DFT results

When Na2SiGeH6 (space group Pm) is calculated with r2SCAN, the volume is 13.5 A^3/atom.
We ran r2SCAN on FeCr2S4 (space group C2/m) and found that its volume is 13.6 A^3/atom. Measurements on FeCr2S4 (Fd-3m) find a volume of 17.83 Å³/atom (diffraction).
When NaIr3B (space group P6/mmm) is calculated with LDA, the volume is 13.8 A^3/atom.
We ran PBEsol on In4Ga3Sb3As4 (space group R3m) and found that its volume is 28.4 A^3/atom.
We ran r2SCAN on Ag2GeSe2Te (space group Imm2) and found that its volume is 27.6 A^3/atom.
We ran MS2 on SrMg2PtGa (space group I4mm) and found that its volume is 23.0 A^3/atom.
We ran optPBE-vdW on Al2Tl2SSe3 (space group P3m1) (-3% biaxial strain in the (0001) plane) and found that its volume is 22.9 A^3/atom.
When ScMoV4 (space group F-43m) is calculated with HSE12, the volume is 14.8 A^3/atom.
When In3Al2As5 (space group Imm2) is calculated with r2SCAN, the volume is 26.0 A^3/atom.
We ran r2SCAN+rVV10 on NbVW (space group I4mm) and found that its volume is 15.5 A^3/atom.
We ran HSE06 on Cs3LaSc2S6 (space group Cm) and found that its volume is 28.1 A^3/atom.
When YHBrI (space group P63mc) (at 1 GPa) is calculated with LDA, the volume is 21.9 A^3/atom.
We ran PET-OMat-S (machine-learned potential) on Na2YSbTe4 (space group P2/m) and found that its volume is 32.3 A^3/atom.
When wurtzite CdTe (space group P63mc) is calculated with PET-OMat-S (machine-learned potential), the volume is 36.4 A^3/atom. In the lab, CdTe (F-43m) shows a volume of 34.01 Å³/atom (diffraction).
We ran PET-MAD-S 1.6 (machine-learned potential) on CSi9 (space group R3m) and found that its volume is 18.1 A^3/atom.
We ran PBEsol on GdCu2In (space group Fm-3m) and found that its volume is 17.8 A^3/atom. In experiments on it, the volume is 18.31 Å³/atom (diffraction).
We ran MS0 on Ge3Te (space group P4/mmm) and found that its volume is 21.9 A^3/atom.
We ran PBEsol on BaAl2Ge2 (space group Fmmm) and found that its volume is 22.5 A^3/atom. When BaAl2Ge2 (I4/mmm) is measured, the volume is 23.56 Å³/atom (diffraction).
We ran r2SCAN on Zr4CdAg (space group P4/mmm) and found that its volume is 21.9 A^3/atom.
We ran HSE06 on SrMgAg2Zn2 (space group P-3m1) and found that its volume is 22.5 A^3/atom.
We ran vdW-DF2 on Mg2Zn3Al (space group R-3m) and found that its volume is 18.7 A^3/atom.
When NSe (space group C2/c) (pressure: 2 GPa) is calculated with r2SCAN+D3(BJ), the volume is 16.5 A^3/atom.
We ran vdW-DF2 on GaAlB2P4 (space group Amm2) and found that its volume is 16.7 A^3/atom.
We ran mBEEF on BaPtSnSi2 (space group I4mm) and found that its volume is 21.8 A^3/atom.